First-principles data

1. PbSiO3 (space group R3m): DFT-r2SCAN average volume per atom 18.0 A^3/atom; vs measured: PbSiO3 (P2/c): volume 14.93 Å³/atom (diffraction)
2. κ-GeHf9Mo4: DFT-r2SCAN average volume per atom 20.1 A^3/atom
3. Hf2O6Sn (space group Pnnm, no. 58), start: r²SCAN: G₀W₀@r²SCAN smallest direct quasiparticle gap from G0W0 on top of r2SCAN 5.36 eV, energy difference between the lowest direct and fundamental quasiparticle gaps (G₀W₀, r²SCAN starting point) 0.00 eV
4. AgCeRu2 (space group P4/mmm, no. 123): DFT-PBE average volume per atom 17.9 A^3/atom
5. W3O8Cl2 (space group P6mm): DFT-r2SCAN enthalpy of formation -2.08 eV/atom
6. As2CrK3 (space group Ibam, no. 72): DFT-r2SCAN net magnetic moment μ 0.50 μB per atom
7. AuRbSe (space group Cmcm, no. 63): HSE06, on r²SCAN+rVV10's cells linear pressure coefficient of E_g from HSE06 -19 meV per GPa, dE_g/d(ln V) (HSE06) 0.34 eV
8. IrNpOs (space group Imma, no. 74): DFT-PBE theoretical E_gap 0.00 eV
9. B2LaO6Sc (space group R-3c, no. 167): DFT-r2SCAN average volume per atom 11.8 A^3/atom
10. Be3F9LiSr (space group R3, no. 146): DFT-r2SCAN enthalpy of formation -3.59 eV/atom
11. MnO (space group P63/mmc, no. 194): r²SCAN+U maximum magnetic moment on an individual atom 4.24 Bohr magnetons, saturation magnetisation μ_0M_s 0.00 T, energy of the lowest non-ferromagnetic order relative to the ferromagnetic state -84 meV per magnetic atom; vs measured: MnO (rock-salt, Fm-3m): ordered moment 4.7 μB (for Mn)
12. Ba3O13P4 (space group P-1, no. 2): DFT-PBE net magnetic moment μ 0.00 μB per atom